First-principles data

| Formula | Space group | Case | expt. | Method | Remark | Result |
|---|---|---|---|---|---|---|
| SnSi5 | I-4m2 | uniaxial [110] strain of +3.6% | - | GFN1-xTB (tight binding) | - | strain energy 7.177 meV/atom; axial stress under uniaxial loading (tensile positive) 2.827 GPa |
| MgZnHg2S4 | I-42m | - | - | GGA-PBEsol | - | elastic stiffness coefficient c13 55.89 GPa; elastic stiffness coefficient c33 75.02 GPa; elastic stiffness coefficient c44 28.46 GPa; ν (Hill average) 0.361; polycrystalline longitudinal sound velocity 3.996 km s⁻¹; shear sound speed (polycrystalline) 1.861 km s⁻¹ |
| BaNi2P2 | I4/mmm | +2.4% biaxial strain in the (001) plane | unstrained BaNi2P2 (I4/mmm): band gap = 0 eV (a metal, no gap) | vdW-DF3-opt1 | - | calculated band gap 0.00 eV |
| CuSc2ZrO | P4/mmm | - | - | GGA-PBEsol | - | in-plane ρλ product 19.15 10⁻¹⁶ Ω m²; out-of-plane (c-axis) ρλ product 10.51 10⁻¹⁶ Ω m²; ν (Hill average) 0.249; polycrystalline longitudinal sound velocity 6.495 km s⁻¹; shear sound speed (polycrystalline) 3.753 km s⁻¹; θD^el 493.6 K |
| Pb2Zn2S3Te | R3m | - | - | HSE | - | E_form -0.56 eV per atom |
| FrNiH | Cmcm | on the lattice of FrPdH | - | BEEF-vdW | - | N(E) within ~0.2 eV of EF 0.877 states/eV per atom |
| BaInGaTe4 | P-42m | - | - | MACE-MPA-0 (machine-learned potential) | without LO-TO splitting | highest phonon wavenumber at q = 0 (without LO–TO splitting) 196 cm-1 |
| Cs4Au4Se2TeS | Imm2 | - | - | HISS | - | volume per atom 38.2 Å³ per atom |
| Cd3ZnS3Te | R3m | - | - | r²SCAN | - | volume per atom 26.0 Å³ per atom |
| GaVO4 | I41/a | - | - | GGA-PBEsol | - | electron effective mass m* 1.72 mₑ |
| orpiment (As2S3) | P2_1/c | - | - | PET-OMat-S+D3(BJ) (machine-learned potential) | - | min. optical phonon freq. at Γ (imag. as negative) 25.81 cm-1 |
| GaSn2 | C2/m | - | - | GGA-PBEsol | - | bulk modulus 54 GPa |
| Hg6Se5S | C2 | - | - | evGW0@PBEsol | - | calculated band gap 1.57 eV |
| CsK2BiO4 | I-42m | pressurized to 5 GPa | - | GGA-PBEsol | - | min. optical phonon freq. at Γ (imag. as negative) 75.57 cm-1; average ε∞ 3.399; mean long-wavelength refractive index 1.844; extraordinary minus ordinary refractive index -0.030 |
| GdYBi | I4/mmm | - | - | GGA-PBEsol | - | volume per atom 28.3 Å³ per atom |
| NbTiB4 | P6/mmm | cell parameters taken from ZrTiB4 | - | r²SCAN+rVV10 | - | N(E) within ~0.2 eV of EF 0.270 states/eV per atom; Drude ħω_p (rms average over x, y and z) 6.506 eV; in-plane Drude plasma frequency 6.574 eV; ħω_p,c 6.367 eV; orientation-averaged ρλ product 9.177 10⁻¹⁶ Ω m²; in-plane ρλ product 8.966 10⁻¹⁶ Ω m² |
| Rh2PdGa | I4/mmm | - | - | r²SCAN | - | E_form -0.29 eV per atom |
| RbNa2Sc3Se6 | Cm | - | - | PET-OMat-S (machine-learned potential) | - | E_form -1.54 eV per atom |
| CsMg4PAs2 | P4/mmm | at 1.5 GPa | - | r²SCAN | - | volume per atom 25.2 Å³ per atom |
| La2AsSe | P4/mmm | - | - | GGA-PBEsol | - | orientation-averaged ρλ product 20.37 10⁻¹⁶ Ω m²; in-plane ρλ product 20.55 10⁻¹⁶ Ω m²; out-of-plane (c-axis) ρλ product 20.02 10⁻¹⁶ Ω m²; ν (Hill average) 0.268; polycrystalline longitudinal sound velocity 4.510 km s⁻¹; shear sound speed (polycrystalline) 2.538 km s⁻¹ |
| α-Sn | Fd-3m | -1% biaxial strain in the (110) plane | unstrained Sn (Fd-3m): volume = 34.19 Å³/atom (diffraction) | DFT-LDA | - | volume per atom 33.9 Å³ per atom |
| LaGa6Si | P4/mmm | - | - | r²SCAN | - | D_calc 6.160 g/cm3; average nearest-neighbour interatomic distance 2.632 Å; a-axis length 4.674 Å; length of lattice vector c 7.222 Å; mean distance between the silicon site and the 8 closest atoms 2.661 Å |
| BaBeSbH | P3m1 | - | - | LAK | - | hole effective mass (harmonic mean over directions) 0.402 mₑ |
| BaAg2PtSi | I4mm | - | - | r²SCAN+rVV10 | - | N(E) within ~0.2 eV of EF 0.513 states/eV per atom |